revPBE0 predicts that 6H-ZnS [P63mc, No. 186] has a calculated widest gap in the density of states around E_F of 4.219 eV and a calculated electronic gap between occupied and empty levels of 4.219 eV. In the lab, it shows a band gap of 3.84 eV (6H).

PBE0 predicts that the point defect Mo_S in β-GaS [P63/mmc, No. 194] (substituted fraction x = 1/16) (remark: doubtful) has a calculated widest gap in the density of states around E_F of 0.201 eV and a calculated electronic gap between occupied and empty levels of 0.000 eV. When undoped GaS (P63/mmc) is measured, the band gap is 2.5 eV.

HSE06 gives W3Se2Te4 [P3m1, No. 156] a calculated widest gap in the density of states around E_F of 0.598 eV and a calculated electronic gap between occupied and empty levels of 0.598 eV.

HSE06 gives the point defect P_Si (site 7 of 9) in ordered Ge0.4375Si0.5625 [Cm, No. 8] (with 5.56% phosphorus) a calculated widest gap in the density of states around E_F of 0.857 eV and a calculated electronic gap between occupied and empty levels of 0.000 eV.

HSE06 predicts that the point defect V_O^× (site 1 of 8) in Na2Te3Mo3O16 [C2, No. 5] (periodic cell with 24 atoms) (remark: doubtful) has a calculated widest gap in the density of states around E_F of 2.197 eV. Experimentally, undoped Na2Te3Mo3O16 (C2) has a band gap of 2.95 eV.

HSEsol predicts that V substituting for Nb (site 1 of 2) in NbS3-I [P-1] (1 in 8) has a calculated widest gap in the density of states around E_F of 1.058 eV and a calculated electronic gap between occupied and empty levels of 1.058 eV. In the lab, undoped NbS3 (P-1) shows a band gap of 1.0 eV (photoconduction edge).

HSE06+D3(BJ) gives the point defect N_S (site 6 of 10) in Sn2Ti2ZrS10 [P3m1, No. 156] (substituted fraction x = 1/30) a calculated widest gap in the density of states around E_F of 1.140 eV, a calculated electronic gap between occupied and empty levels of 1.140 eV, a net spin magnetic moment per cell of 1 Bohr magnetons and a largest atomic spin magnetic moment of 0.753 Bohr magnetons.

PBEsol gives the point defect S_i^× in HfBiCuS4 [Imma, No. 74] (periodic cell with 28 atoms) a calculated widest gap in the density of states around E_F of 0.379 eV and a calculated electronic gap between occupied and empty levels of 0.379 eV.

HSE06 predicts that the point defect La_Lu in fergusonite TaLuO4 [C2/c, No. 15] (substituted fraction x = 1/4) has a calculated widest gap in the density of states around E_F of 5.691 eV and a calculated electronic gap between occupied and empty levels of 5.691 eV.

GW (G0W0 from r²SCAN) predicts that the point defect V_Te^× (site 2 of 3) in Zn5HgTe6 [P-4m2, No. 115] (periodic cell with 24 atoms) has a calculated widest gap in the density of states around E_F of 1.752 eV and a calculated electronic gap between occupied and empty levels of 1.752 eV.

DD-r²SCANH gives RhLi3H4 [Cmcm, No. 63] a calculated widest gap in the density of states around E_F of 0.905 eV and a calculated electronic gap between occupied and empty levels of 0.905 eV.

HSE06 predicts that the point defect V_S^× (site 2 of 3) in Bi2Ba2S5 [C2/m, No. 12] (periodic cell with 36 atoms) has a calculated widest gap in the density of states around E_F of 1.074 eV and a calculated electronic gap between occupied and empty levels of 1.074 eV.

PBEsol+U predicts that the point defect B_Ge in Bi2Ge3O9 [P63/m, No. 176] (substituted fraction x = 1/6) has a calculated widest gap in the density of states around E_F of 2.650 eV and a calculated electronic gap between occupied and empty levels of 0.574 eV.

HISS predicts that Ni2La2O5 [C2/c, No. 15] has a calculated widest gap in the density of states around E_F of 3.335 eV, a calculated electronic gap between occupied and empty levels of 3.335 eV and a largest atomic spin magnetic moment of 1.733 Bohr magnetons.

HSE06 gives the point defect Te_S (next to 2 Sn and 1 Zr) in Sn3ZrS4Se4 [C2/m, No. 12] (substituted fraction x = 1/8) a calculated widest gap in the density of states around E_F of 0.524 eV and a calculated electronic gap between occupied and empty levels of 0.524 eV.

r²SCAN+rVV10 predicts that the point defect H_i^× in ScAgH4Cr2O10 [P-1, No. 2] (periodic cell with 36 atoms) has a calculated widest gap in the density of states around E_F of 0.700 eV and a calculated electronic gap between occupied and empty levels of 0.678 eV.

PBEsol predicts that Sr2Sc2O5 [C2/m] has a calculated widest gap in the density of states around E_F of 3.585 eV and a calculated electronic gap between occupied and empty levels of 3.585 eV.

optB88-vdW gives the point defect Al_Ga^× (site 2 of 2) in Al3Ga4Sb7 [P1, No. 1] (periodic cell with 28 atoms) a calculated widest gap in the density of states around E_F of 0.383 eV and a calculated electronic gap between occupied and empty levels of 0.383 eV.

PBE0-1/3 predicts that Lu2CaO4 [Cmcm, No. 63] has a calculated widest gap in the density of states around E_F of 6.337 eV and a calculated electronic gap between occupied and empty levels of 6.337 eV.

DSH+SOC gives a neutral Ga-on-In antisite (site 1 of 2) in ScInGaN3 [C2] (48-atom cell) a calculated widest gap in the density of states around E_F of 3.124 eV and a calculated electronic gap between occupied and empty levels of 3.124 eV.

r²SCAN+D3(BJ)-ATM gives the point defect V_Br^× (site 1 of 2) in ReCs2FBr5 [I4mm, No. 107] (periodic cell with 36 atoms) (remark: not the ground state) a calculated widest gap in the density of states around E_F of 0.821 eV and a calculated electronic gap between occupied and empty levels of 0.592 eV.

DD-PBE0 predicts that GeS2 [P42/nmc, No. 137] has a calculated widest gap in the density of states around E_F of 2.526 eV and a calculated electronic gap between occupied and empty levels of 2.526 eV. Experiment gives GeS2 (amorphous, glass) an optical gap of 3.2 eV (approximate).

DD-PBE0 gives the point defect P_Al^× (site 2 of 4) in Al4N3P [Pm, No. 6] (periodic cell with 32 atoms) a calculated widest gap in the density of states around E_F of 2.064 eV and a calculated electronic gap between occupied and empty levels of 2.064 eV.

r²SCAN gives Zn7AlCd4S12 [P3m1, No. 156] (middle pair) a calculated widest gap in the density of states around E_F of 1.702 eV and a calculated electronic gap between occupied and empty levels of 0.000 eV.